crystal & symmetry & system & experimental value & theory & remark & result \\
\hline
wurtzite indium(III) antimonide & - & - & InSb (F-43m): volume = 33.98 Å³/atom (diffraction) & MACE-MPA-0+D3(BJ) (machine-learned potential) & - & mean atomic volume 34.7 Å^3/atom \\
B1 cadmium selenide & - & (110) facet, 9.9 Å thick layer & - & DFT-r2SCAN & - & surface energy 0.64 J/m2 \\
CrCo intermetallic & P4/mmm & (110) facet, 5.2 Å thick layer & - & DFT-PBEsol & doubtful & surface energy 3.68 J/m2 \\
Zn$_3$S$_2$Se & Imm2 & $\mathrm{Cd_{Zn}}$ defect (next to 2 S and 2 Se), substituted fraction x = 1/15 & - & DFT-PBEsol & - & ΔE$_{sub}$ 0.47 eV \\
MgO & Fm-3m & (110) surface, 10.4 Å film & MgO (rocksalt, Fm-3m): electron affinity = 0.85 eV (300 K) & DFT-PBE & - & conduction band minimum below the vacuum level 2.60 eV \\
cobalt iridium carbide Co$_2$Ir$_2$C & P4/mmm & - & - & DFT-PBE & - & mass density 14.33 g/cc; mean nearest-neighbor separation 2.108 Å; unit-cell parameter a 3.877 Å; c 3.965 Å; avg. distance from Co to its 2 NNs 1.939 Å; avg. distance from Ir to its 2 NNs 2.362 Å \\
ruthenium tungsten nitride Ru$_2$WN$_3$ & P3m1 & $\mathrm{V_{W}}^{×}$ defect (site 2 of 2), calculated in a cell of 48 atoms & - & DFT-PBEsol & - & density of states within about 0.4 eV of the Fermi energy 0.579 states/eV per atom \\
rhombohedral Al2 Ga1 In1 O6 & R3, #146 & - & - & rSCAN & doubtful: it includes the strain energy of another functional's geometry & excess enthalpy over a mechanical mixture of R3c GaAlO$_3$ and R3c InAlO$_3$ 17.86 meV/atom \\
gallium aluminum oxide GaAlO$_3$ & R32 & $\mathrm{Zn_{Al}}$ defect, with 12.5% zinc & GaAlO3 (alloy, R-3c): band gap = 6.45 eV (film, XPS energy-loss onset) & B3LYP & - & calculated largest eigenvalue gap in the neighborhood of the Fermi level 4.993 eV; calculated energy separation between the highest filled and lowest empty states 0.000 eV; total spin magnetic moment of the cell 1 Bohr magnetons; largest local magnetic moment (spin contribution) 0.113 Bohr magnetons \\
magnesium zinc oxide Mg$_2$ZnO$_3$ & C2/m & - & - & rigid-ion Morse (force field) & - & mean atomic volume 9.4 Å^3/atom \\
C15 CaNi$_2$ & Fd$\bar{3}$m & $\mathrm{V_{Ni}}^{×}$ defect, supercell size: 24 atoms, chemical potential limit: Ca-rich & - & DFT-PBE & doubtful: it includes the strain energy of another functional's geometry & energy of formation 1.15 eV \\
W$_2$Mo$_2$S$_3$Se$_5$ & P3m1 & $\mathrm{Mo_{W}}^{×}$ defect (site 1 of 2), 36-atom supercell, elemental reference states & - & DFT (LDA) & doubtful: it includes the strain energy of another functional's geometry & energy of formation -0.31 eV \\